Simulation summary

hybrid DFT (HSE06) gives Pb3Zn3TeSe5 [Cm] a theoretical bandgap of 1.03 eV.
hybrid DFT (HSE06) predicts that CaGeCl4 [C2/m] has a theoretical bandgap of 3.86 eV.
OFR2 predicts that As3O4I [P4/mmm] has an average DOS within approximately ±0.2 eV of the Fermi level of 0.043 states/eV per atom.
DFT (PBEsol) gives BaRuPb2O6 [R-3] a theoretical bandgap of 0.00 eV.
OFR2 predicts that MgSn2 [P-62m] (remark: doubtful) has an average DOS within approximately ±0.2 eV of the Fermi level of 0.472 states/eV per atom.
HISS+SOC gives Rh3P3I5Cl [P31m] a theoretical lowest direct band-gap energy E_dir of 0.397 eV.
DFT (r2SCAN) predicts that ordered In0.5Sc0.5BN2 [I-42m] has a V/N of 9.7 Å³ per atom.
hybrid DFT (HSE06) gives LiSrP [P-6m2] (+2.4% biaxial strain in the (11-20) plane, other dimensions held) an average nearest-neighbour interatomic distance of 2.752 Å, a minimum first-shell distance around Sr of 3.287 Å and a distance from Sr to its farthest first-shell neighbor of 3.352 Å.
DFT (r2SCAN) gives Rh6CuNiAl4 [I4/mmm] (-1.5% biaxial strain in the (100) plane) a V/N of 12.7 Å³ per atom.
DFT (r2SCAN) predicts that ScCoNiB2 [I-4m2] has a ρλ product along [001] of 6.882 10⁻¹⁶ Ω m².
hybrid DFT (HSE06) predicts that Hf4PtPd [P4/mmm] has a bulk modulus B0 of 146 GPa.
rVV10 gives KrH2 [P42/mnm] a mh* (harmonic average over directions) of 3.043 m₀.
hybrid DFT (HSE06) gives SrSbNO2 [Ima2] a lowest optical-branch frequency at the BZ center (negative for an imaginary mode) of -44.03 1/cm.
DFT (PBEsol) gives Er3InN [Pm-3m] a V/N of 21.5 Å³ per atom. As measured, it has a volume of 21.25 Å³/atom (diffraction).
DFT (PBEsol) predicts that Zr4ZnSn [I422] has a C33 of 163.3 GPa, a C44 of 75.23 GPa, a Drude plasma energy ħω_p averaged over directions of 3.143 eV, a basal-plane Drude plasma energy ħω_p of 2.530 eV, a c-axis Drude plasma frequency of 4.103 eV and an orientationally averaged ρλ figure of merit of 15.70 10⁻¹⁶ Ω m².
GFN1-xTB (tight binding) gives ordered W0.75Mo0.25S1.25Se0.75 [P3m1] (-0.8% uniaxial strain along [11-20]) (remark: doubtful: it relaxed to a cell whose proportions differ from the given one's by over 8%) a V/N of 17.7 Å³ per atom.
DFT (r2SCAN) gives MoCo2 [Immm] (+3% biaxial strain in the (001) plane, other dimensions held) a theoretical bandgap of 0.00 eV.
DFT (LDA) gives TaVPd2Al2 [P-4m2] a polycrystalline shear modulus in the Voigt-Reuss-Hill approximation of 62.36 GPa, a VRH Young's modulus of 166.1 GPa, a C11 of 257.7 GPa, a C12 of 103.0 GPa, a C13 of 132.4 GPa and a C33 of 229.4 GPa.
mBEEF gives YAgAs [P63/mmc] (remark: doubtful: it relaxed to a cell whose proportions differ from the given one's by over 8%) a V/N of 21.2 Å³ per atom.
DFT (r2SCAN) gives SrCaAuSb [F-43m] (-0.75% uniaxial strain along [100]) a lowest optical-branch frequency at the BZ center (negative for an imaginary mode) of 43.03 1/cm.
rSCAN predicts that TiRuIrGa [F-43m] has a V/N of 14.0 Å³ per atom.
DFT (r2SCAN) predicts that K4PdPtH4 [Cmmm] has a formation energy of -0.35 eV atom⁻¹.
vdW-DF-cx gives Hf3TiC2N2 [P-6m2] a V/N of 11.4 Å³ per atom.
r2SCAN+D3(BJ) predicts that ordered Cs0.5K0.5LiO [Cm] has a formation energy of -1.56 eV atom⁻¹.
Tersoff (force field) gives zinc-blende Si0.5Ge0.5 (+1.2% uniaxial strain along [001]) an E_strained − E_unstrained of 1.038 meV/atom and a uniaxial stress (tension positive) of 1.311 GPa.
vdW-DF2 predicts that NiAuPb2 [P-3m1] has a theoretical bandgap of 0.00 eV.
PET-MAD-S 1.6 (machine-learned potential) predicts that SrCaNI [P-3m1] has a formation energy of -1.41 eV atom⁻¹.
DFT (PBEsol) predicts that zinc(II) selenide (ZnSe) [P63/mmc] has a density of 6.494 g/cc, an average nearest-neighbour interatomic distance of 2.643 Å, a unit cell dimension a of 3.747 Å, a length of lattice vector c of 6.070 Å and a minimum Zn–neighbor distance d_min of 2.643 Å. Measurements on ZnSe (F-43m) find a density of 5.26 g/cm³ (theoretical density).
rVV10 gives TeBr3 [Cm] (at 0.5 GPa) a V/N of 32.9 Å³ per atom.
rVV10 gives Mo2CrS2Se4 [P3m1] (-3% biaxial strain in the (0001) plane, other dimensions held) (remark: not the ground state; doubtful; without LO-TO splitting) a highest-frequency Γ mode without LO–TO splitting of 463 1/cm.
TPSSh gives Al2AsP [C222] a theoretical bandgap of 2.00 eV.
AFQMC gives zinc-blende aluminium phosphide a V/N of 20.5 Å³ per atom.